| compound | space group | system | functional | remark | result | experimental value |
|---|---|---|---|---|---|---|
| monoclinic ordered In0.25Ga0.75P0.75Sb0.25 | Pm, monoclinic | - | SCAN0 | - | calculated minimum vertical band gap 1.476 eV | - |
| trigonal LiAlTe2 | P-3m1, trigonal | - | DFT-HSE06 | - | calculated minimum vertical band gap 1.909 eV | - |
| tetragonal Rb2SeBr4 | I4/mmm, tetragonal | - | rSCAN | - | formation energy per atom -1.3 eV atom⁻¹ | - |
| trigonal HfWSe2Te2 | P3m1, trigonal | - | DFT-HSE06 | - | calculated bandgap energy 0.0 eV | - |
| orthorhombic TaIrNi | Imm2, orthorhombic | - | DFT-r2SCAN | - | density of electronic states g(E) within roughly 0.2 eV on either side of the Fermi level 0.533 states/eV per atom; average Fermi velocity 3.417 10⁵ m/s; direction-averaged Drude plasma frequency 3.819 eV; direction-averaged ρλ 15.24 10⁻¹⁶ Ω m² | - |
| monoclinic KGeTaO5 | C2/c, monoclinic | - | r2SCAN+D3(BJ)-ATM | - | mh* (harmonic average over directions) 2.467 m₀ | - |
| orthorhombic K2PdS2 | Cmc21, orthorhombic | - | revPBE0 | - | calculated bandgap energy 3.0 eV | - |
| wurtzite BAs | - | - | DFT-PBEsol | - | V/N 14 Å³/atom | BAs (F-43m): volume 13.63 Å³/atom (diffraction) |
| tetragonal AcCuOTe | P4/nmm, tetragonal | +2% (001) biaxial strain | DFT-HSE06 | - | calculated bandgap energy 2.1 eV | - |
| orthorhombic NH4At | Imm2, orthorhombic | +2% biaxial (001) strain at constant perpendicular cell length | DFT-r2SCAN | without LO-TO splitting | top zone-centre optical mode 3422 cm^-1 | - |
| orthorhombic VWCN | Amm2, orthorhombic | - | SevenNet-0 (machine-learned potential) | - | wavenumber of the lowest-lying optical phonon at the Brillouin zone centre (negative if imaginary) -64.69 cm^-1 | - |
| orthorhombic ordered In0.8Ga0.2P0.2As0.8 | Imm2, orthorhombic | - | DFT-r2SCAN | without LO-TO splitting | top zone-centre optical mode 318 cm^-1 | - |